Formula; Space group; System; Functional; Result; measured
CdAg2GeSe2Te2; C2; +0.5% uniaxial strain along [010]; M06-SX; calculated minimum direct band gap 0.861 eV; -
Ga4PAsSb2; Pmm2; -; hybrid DFT (HSE06); calculated minimum direct band gap 0.706 eV; -
B4PAs2Sb; Pmm2; -0.5% biaxial strain in the (100) plane; GFN1-xTB (tight binding); calculated minimum direct band gap 1.069 eV; -
Cd3Hg2Se5; I-4m2; -; PBEsol0+SOC; calculated minimum direct band gap 1.118 eV; -
CdCuAgGeS4; I-4; on the lattice of AgCuCdSiS4; DFT (r2SCAN); calculated minimum direct band gap 0.817 eV; -
AlInHg2I4; P1; +0.75% biaxial strain in the (001) plane; N12-SX; calculated minimum direct band gap 2.361 eV; -
caesium oxide; Fm-3m; on the lattice of Rb2O; DFT (r2SCAN); calculated minimum direct band gap 2.147 eV; unstrained Cs2O (R-3m): smallest direct gap 2.2 eV (powder, 4.2 K, optical absorption)
CdI2-type tin(IV) selenide; -; -; DFT-LDA; calculated minimum direct band gap 0.686 eV; smallest direct gap 1.62 eV (CdI2 type, single crystal, 300 K, forbidden direct transitions, optical absorption edge)
MgZnIn4O8; F-43m; -2.25% uniaxial strain along [111]; r2SCANh+SOC; calculated minimum direct band gap 3.086 eV; -
Zn2SrO3; Immm; -; DD-r2SCANH; calculated minimum direct band gap 4.699 eV; -
calcium ferrate(VI); I-4; on the lattice of CaRuO4; hybrid DFT (HSE06); "calculated minimum direct band gap 3.048 eV; largest atomic spin magnetic moment 1.487 μ_B"; -
Al3InSb4; I-42m; -; hybrid DFT (HSE06); calculated minimum direct band gap 1.692 eV; -
high-cristobalite aluminium phosphate; -; -; GW (G0W0 from HSE06); calculated minimum direct band gap 9.251 eV; -
AlZnAsS; R3m; -; hybrid DFT (HSE06); calculated minimum direct band gap 2.284 eV; -
Ga2In3P2Sb3; C2; +0.8% biaxial strain in the (010) plane; GW (G0W0 from HSE06); calculated minimum direct band gap 0.924 eV; -
Te2Se; R3m; -; PBEsol+D3(BJ); calculated minimum direct band gap 0.685 eV; -